DFT results

Experimentally, MnF2 (P42/mnm) has a band gap of 9.0 eV (rutile). According to PBEsol, rutile manganese(II) fluoride has a computed smallest valence-to-conduction band separation at the same k-point of 2.11 eV.
According to BLYP, santarosaite (copper metaborate) (remark: in its own antiferromagnetic order) has a net spin moment of 0.0 Bohr magnetons per atom.
At the r²SCAN0 level, orthorhombic perovskite neodymium gallate shows a ΔHf of -3.0 eV per atom.
In the lab, Pb4(BO3)2(SO4) (P21/c) shows a volume of 14.55 Å³/atom (294 K, diffraction). At the AM05 level, monoclinic Pb₄(BO₃)₂(SO₄) (P2₁/c) shows an average volume per atom of 15 Å3/atom.
Experiment gives NH6AsO4 (I-42d) a volume of 9.53 Å³/atom (diffraction). At the vdW-DF2 level, NH6AsO4 (I-42d) shows an average volume per atom of 10 Å3/atom.
Measurements on SnF4 (I4/mmm) find a = 4.05, c = 7.93 Å (tetragonal). According to BLYP, SnF4 (I4/mmm) has a cell length a of 4.194 Å and a c of 9.581 Å.
In experiments on Pd3Sn (Pm-3m), the volume is 15.71 Å³/atom (diffraction). At the vdW-DF3-opt2 level, L12 Pd₃Sn (Pm-3m) shows an average volume per atom of 16 Å3/atom.
Measurements on K3Cu3Th2S7 (Cmcm) find an optical gap of 2.49 eV (at an unstated temperature, by optical spectroscopy). At the r²SCANh level, K3Cu3Th2S7 (Cmcm) (on the r2SCAN structure) shows a computed smallest valence-to-conduction band separation at the same k-point of 2.25 eV.
As measured, CaF2 (Fm-3m) has a zone-centre TO phonon of 258 cm⁻¹ (fluorite, far-IR reflectance). According to OFR2, CaF2 (Fm-3m) has a TO phonon frequency at Γ of 258 cm^-1.
According to HSE06, cubic zinc chromite (Fd-3m) has a computed electronic band gap of 4.6 eV.
In the lab, Th3Si2 (P4/mbm) shows a volume of 25.50 Å³/atom (diffraction). At the B3LYP level, Th3Si2 (P4/mbm) shows an average volume per atom of 27 Å3/atom.
As measured, BiTaO4 (P-1) has a band gap of 3.06 eV (powder, UV-vis diffuse reflectance). According to HSE06 with spin-orbit coupling, BiTaO4 (Pnna) (on the r2SCAN structure) has a computed smallest valence-to-conduction band separation at the same k-point of 4.19 eV.